Q: What does PET-OMat-S (machine-learned potential) give for the scandium indium aluminum nitride ScIn₃Al₂N₆ (Cm, No. 8)?
A: The E_f is -0.68 eV/atom.

Q: What does PBEsol give for In3GaN4 (Pm) (-0.8% uniaxial strain along [010])?
A: The cell volume per atom is 14.3 Å^3/atom.

Task: estimate the LDA result for full-Heusler Co₂CrGa.
Answer: calculated Eg 0.00 eV

Q: What does LDA give for Mn₂NiCd intermetallic (P4/mmm, No. 123)?
A: The mean density of states in a window of roughly ±0.2 eV centred on EF is 0.936 states/eV per atom, the average band velocity magnitude at EF is 2.859 10⁵ m/s, the DOS spin polarization near EF is -58.85 % and the largest on-site spin moment is 3.141 μB.

Task: estimate the PBEsol result for Zr2TiTaSi8 (P2).
Answer: E_f -0.63 eV/atom

Task: estimate the SevenNet-l3i5 (machine-learned potential) result for YNbO4 (P2/c) (+2% biaxial strain in the (010) plane).
Answer: cell volume per atom 12.9 Å^3/atom
Measurements on unstrained YNbO4 (C2/c) find a volume of 12.22 Å³/atom (diffraction).

Q: What does optB88-vdW give for Sn₃Si₃CGe₅ (P3m1, No. 156)?
A: The E_f is 0.28 eV/atom.

Q: What does r2SCAN+D3(BJ) give for Ga2TeSe (P3m1) (at 2 GPa)?
A: The unit cell dimension a is 3.873 angstrom, the c-axis lattice parameter is 31.72 angstrom, the crystal density is 5.576 g/cm^3, the avg. NN distance rNN is 2.474 angstrom, the shortest Se nearest-neighbour distance is 2.484 angstrom and the longest Se–X distance (X = first-shell neighbor) is 2.487 angstrom.

Task: estimate the r²SCAN result for HfGe₂Si₃N₈ (Pm, No. 6) ((100) biaxial strain, ε = -0.8%) (remark: doubtful).
Answer: hole effective mass (harmonic mean over directions) 1.366 m0

Task: estimate the PBEsol result for the tin germanide SnGe₇ (P3m1, No. 156).
Answer: bulk modulus K 62 GPa

Q: What does GFN1-xTB (tight binding) give for B₂NP (P6̄m2, No. 187) (under 4.5 GPa pressure) (remark: doubtful: it relaxed to a cell whose proportions differ from the given one's by over 8%)?
A: The electron effective mass m* is 0.62 m0.

Q: What does optB88-vdW give for ZnSn3O4 (P4mm)?
A: The hole effective mass (harmonic mean over directions) is 0.940 m0.